First-principles data

Mn₂NiPt(110) slab (Pmmm), t_film = 4.2 Å by DFT (LDA) (remark: doubtful) -> density of states within about 0.2 eV of the Fermi level 1.356 states/eV per atom
orthorhombic tungsten ditelluride, 2D sheet, N = 2 layers by rVV10 (remark: doubtful: the result may have an error that comes from the set-up or the analysis) -> work function 4.50 eV; vs expt.: WTe2 (Pmn21): work function = 4.9 eV ((001) face, laser ARPES)
HfN₃TiZr (P3m1), neutral Zr on the Hf site, 24-site supercell, all Δμ = 0 relative to the elemental phases by PET-OMAD-S (machine-learned potential) -> formation energy 0.02 eV
MoO₅Sn (P2₁/m) by rev-vdW-DF2 -> mean spacing of the layers 6.986 Å
In₃N₆Sc₂Y (C2/m) by DFT-PBE (remark: doubtful) -> hole mass (harmonic mean over directions) 0.679 m_e
NbO₄Ti(100) slab (Cmmm), t_film = 16.6 Å by DFT-PBEsol -> work function 4.75 eV
2H β-gallium selenide, 2D sheet, N = 3 layers by DFT-HSE06 -> calculated band gap 2.06 eV; vs expt.: GaSe (P63/mmc): band gap = 3.0 eV (film, doped, 2 layers, 77 K, scanning tunnelling spectroscopy)
ThCoGa4 (Cmcm), (110) surface, 4.0 Å film by DFT-r2SCAN -> work function 3.87 eV
rock salt scandium monocarbide(001) slab, t_film = 9.3 Å by rVV10 -> work function 4.35 eV
O₈TiV₃(001) slab (Immm), t_film = 9.8 Å by DFT-HSE06 -> largest spin moment on one atom 1.155 μB
AsIn₂Sb(11-20) slab (P3m1), t_film = 6.8 Å by DFT-PBE -> surface energy 0.34 J/m²
HfTaPtSe6 (Cm), sheet, 1 layer by r2SCAN+rVV10 -> calculated band gap 0.00 eV
AsIn₂P (P3m1) by DFT-PBE -> lattice constant a 4.286 Å, lattice constant c 14.09 Å
AgS₃Ta (Cmcm) by DFT-PBEsol -> formation energy -0.76 eV per atom
CaN₂ScTl(11-20) slab (R3m), t_film = 5.1 Å by DFT-PBE -> ionization energy 3.67 eV
Ag2BrI (R3m), (11-20) surface, 4.5 Å film by DFT-PBE -> ionization energy 5.43 eV
AlCu (R-3m), Sn dopant on an Al site, 1 of 16 replaced by DFT (LDA) (remark: doubtful: it includes the strain energy of another functional's geometry) -> substitution energy 1.14 eV
BiSbSeTe₂, neutral Sb-site vacancy in a sheet, 20-site supercell by DFT-HSE06 (remark: doubtful: the cell, or its vacuum, may be too small for this result) -> work function 5.50 eV
CaO₂Sr(11-20) slab (P-6m2), t_film = 6.8 Å by PBE+D3(BJ) -> calculated smallest direct gap 0.950 eV
m-zirconia(001) slab, t_film = 8.0 Å by DFT-PBEsol (remark: doubtful: it includes the strain energy of another functional's geometry) -> surface energy 1.42 J/m²; vs expt.: ZrO2 (monoclinic, P21/c): mean surface energy = 1.9 J/m² (surface enthalpy, derived from calorimetric data)
Bi₂S₃ (bismuth sulfide) (R-3m), 2D sheet, number of layers: 1 by PET-OMat-S+D3(BJ) (machine-learned potential) -> cleavage energy 0.32 J/m²
CGe₇Si₈ (Amm2) by GFN1-xTB (tight binding) -> density of states within about 0.4 eV of the Fermi level 0.085 states/eV per atom
GeOS₃Si (P1) by MACE-MPA-0 (machine-learned potential) -> bulk modulus 25 GPa
N₃Ti₂Zr (Immm) by PET-OMAD-S (machine-learned potential) -> formation energy -1.92 eV per atom
Al₄As₂PSb (P3m1) by DFT-PBE -> volume 24.4 Å³ per atom
Cd₅SSe₅Zn (P3m1), neutral Zn on the Se site (site 2 of 5), 36-site supercell by DFT (LDA) (remark: doubtful: the moment doesn't fit the electron count, so bands are partly filled on this k-mesh) -> net spin moment of the cell 1.001 μB, largest spin moment on one atom 0.128 μB
NiAs-type vanadium phosphide(11-20) slab (P6₃/mmc), t_film = 12.4 Å by DFT-PBE -> work function 4.41 eV
Re₄TiZr (P6₃mc) by DFT (LDA) -> density of states within about 0.4 eV of the Fermi level 1.057 states/eV per atom
wurtzite magnesium telluride(10-10) slab (P6₃mc), t_film = 7.9 Å by DFT-r2SCAN (remark: doubtful: it includes the strain energy of another functional's geometry) -> surface energy 0.35 J/m²
Co₂NiSi₆(100) slab (Immm), t_film = 5.7 Å by DFT-PBEsol -> density of states within about 0.2 eV of the Fermi level 0.472 states/eV per atom
L21 MgNi₂Sn by SevenNet-0 (machine-learned potential) -> volume 14.6 Å³ per atom; vs expt.: volume = 14.17 Å³/atom (diffraction)
Ge₃Si (C2/m), Mn dopant on a Si site, 1 of 12 replaced by DFT-r2SCAN (remark: doubtful: the moment doesn't fit the electron count, so bands are partly filled on this k-mesh) -> calculated gap between filled and empty levels 0.000 eV